DFT results

According to HSE06@PBE, CdSn3O4 (P4mm) (lattice parameters set to MgSn3O4 values) has a theoretical VBM–CBM gap of 0.69 eV.
According to WC+SOC, cubic SrF2 (Fm-3m) has a theoretical VBM–CBM gap of 7.02 eV.
At the GW (G0W0@PBEsol) level, niningerite (magnesium sulphide) (+2% biaxial strain in (001), no Poisson relaxation) shows a theoretical VBM–CBM gap of 4.02 eV.
Experiment gives ZnO (phase not stated) a band gap of 3.37 eV (direct, bulk, approximate). At the GW (G0W0@PBE) level, ZnO (P42/mnm) shows a theoretical VBM–CBM gap of 1.89 eV.
At the HSE06@PBE level, Hf3ZrO8 (P-42m) ([001] axis strained by -3%, remaining dimensions unchanged) shows a theoretical VBM–CBM gap of 6.17 eV.
According to LDA (VWN), FeNi2Ge (P4/mmm) (+1% (001) biaxial strain) (remark: not the ground state) has a theoretical VBM–CBM gap of 0.00 eV.
At the GGA-PBE level, CuAlF4 (Cmmm) (at p = 1 GPa) shows a theoretical VBM–CBM gap of 0.68 eV.
According to GGA-PBE, W2GeSi3 (Amm2) (+3% (100) biaxial strain) has a theoretical VBM–CBM gap of 0.00 eV.
As measured, unstrained CdCl2 (R-3m) has a band gap of 6.4 eV (single crystal, near-normal-incidence reflectance). According to HSE06@PBE, cadmium(II) chloride (R-3m) (+1% (0001) biaxial strain) has a theoretical VBM–CBM gap of 4.67 eV.
Experiment gives CdSnO3 (Pnma) an optical gap of 3.0 eV (at an unstated temperature). At the PBE+D3(BJ) level, cadmium metastannate (R32) shows a theoretical VBM–CBM gap of 0.55 eV.
Measurements on unstrained GaAs0.5Sb0.5 (alloy, F-43m) find a band gap of 0.81 eV. At the SCAN level, CuAu-ordered Ga2SbAs (P-4m2) (-1.6% (110) biaxial strain) shows a theoretical VBM–CBM gap of 0.00 eV.
According to revPBE, Sn2HfRuO6 (P4/mmm) has a theoretical VBM–CBM gap of 0.00 eV.
At the HSE06@PBE level, yttrium orthoaluminate (R-3c) ([0001] axis strained by +1.5%, remaining dimensions unchanged) shows a theoretical VBM–CBM gap of 7.05 eV.
According to GGA-PBEsol, RuNiGeSi (P4mm) has a theoretical VBM–CBM gap of 0.00 eV.
At the HSE06@PBE level, Al2PAs (R3m) (uniaxial strain ε = -0.5% along [0001]) shows a theoretical VBM–CBM gap of 2.07 eV.
In the lab, HfTiO4 (orthorhombic, Pbcn) shows an optical gap of 3.42 eV (film, as deposited, indirect allowed transition, XPS Hf:Ti 0.48:0.52, optical absorption). According to GGA-PBE, HfTiO4 (P-421m) (-1.2% biaxial strain in the (001) plane) has a theoretical VBM–CBM gap of 2.39 eV.
In the lab, unstrained ZrO2 (P21/c) shows a band gap of 5.5 eV. According to PBE0@PBE, monoclinic zirconium oxide (P21/c) (-0.8% (010) biaxial strain) has a theoretical VBM–CBM gap of 6.34 eV.
According to vdW-DF-cx, Nb5C2N3 (R-3m) (at 8 GPa) has a theoretical VBM–CBM gap of 0.00 eV.
At the MS2 level, a sheet of Nb2Se3S shows a theoretical VBM–CBM gap of 0.00 eV.
At the LDA level, GaAlN2 (R3m) shows a theoretical VBM–CBM gap of 2.86 eV.
At the HSE level, LuPb2AsO6 (P4/mmm) shows a theoretical VBM–CBM gap of 1.22 eV.
At the HSE06@PBE level, HfSn3O8 (P-4m2) shows a theoretical VBM–CBM gap of 2.80 eV.
At the HSEsol level, TiSn2S5Se (P3m1) (+2.25% uniaxial strain along [0001], other dimensions held) (remark: doubtful: the step to a band edge, which was taken from another method's bands, may not hold here) shows a theoretical VBM–CBM gap of 0.66 eV.
According to LDA, MoSbBr (P-6m2) (at p = 2 GPa) has a theoretical VBM–CBM gap of 0.00 eV.
Measurements on Mg0.25Zn0.75O (alloy, wurtzite, P63mc) find a band gap of 3.8 eV (film, 300 K, optical absorption). At the GGA-PBEsol level, MgZn3O4 (P3m1) (-3% uniaxial strain along [0001]) shows a theoretical VBM–CBM gap of 1.12 eV.
According to HSE, GeSi5 (P3m1) has a theoretical VBM–CBM gap of 1.36 eV.
According to GGA-PBEsol, BaSrZr2Te6 (P-6m2) has a theoretical VBM–CBM gap of 0.00 eV.
At the GGA-PBEsol level, Cu3TaSe2S2 (Cmm2) (+2% biaxial strain in (001), no Poisson relaxation) shows a theoretical VBM–CBM gap of 1.60 eV.
Measurements on unstrained SrTe (Fm-3m) find a smallest direct gap of 3.6 eV (optical spectroscopy). According to GW (G0W0@PBE), B1 strontium telluride (+3% (001) biaxial strain) has a theoretical VBM–CBM gap of 2.95 eV.
According to GGA-PBE, ZrTiGe2Si2 (F222) (+0.75% biaxial strain in the (001) plane) has a theoretical VBM–CBM gap of 0.00 eV.
At the WC level, AgReO4 (I41/a) (+3.6% biaxial strain in the (100) plane) shows a theoretical VBM–CBM gap of 1.91 eV.
According to GGA-PBE, Ba2Sc2CAs2 (P-6m2) has a theoretical VBM–CBM gap of 0.00 eV.